formula  space group  case  theory  lattice thermal conductivity κ$_l$ parallel to c at T = 300 K from Boltzmann transport calculations with the PBEsol functional [W/(m·K)]  experimental value
trigonal ordered Mg$_{0.5}$Zn$_{0.5}$O  No. 156  temperature: 300  DFT (PBEsol)  32.29  -
chalcopyrite copper aluminium disulphide  -  temperature: 300  DFT (PBEsol)  8.44  -
tetragonal BaAgSeF  No. 129  temperature: 300  DFT (PBEsol)  0.79  -
tetragonal CaHgCd$_2$Se$_4$  No. 121  temperature: 300  DFT (PBEsol)  0.75  -
orthorhombic Ba$_5$Al$_6$O$_{14}$  No. 36  temperature: 300  DFT (PBEsol)  2.12  -
tetragonal MgAl$_2$GeN$_4$  No. 121  temperature: 300  DFT (PBEsol)  81.35  -
orthorhombic ordered MgTe$_{0.75}$S$_{0.25}$  No. 25  temperature: 300  DFT (PBEsol)  4.89  -
ZnPdF6  R-3  temperature: 300  DFT (PBEsol)  7.53  -
zinc-blende ZnS  F-43m  temperature: 300  DFT (PBEsol)  40.90  thermal conductivity = 0.26 W/(cm K) (zincblende, 300 K)
In4Se3  Pnnm  temperature: 300  DFT (PBEsol)  0.95  thermal conductivity = 0.84 W/(m K) (polycrystal, 323 K, less the electrons' part, laser flash)
cubic ordered ZnSe$_{0.25}$S$_{0.75}$  No. 215  temperature: 300  DFT (PBEsol)  20.57  -
Mg4ZnSe5  R3m  temperature: 300  DFT (PBEsol)  8.65  -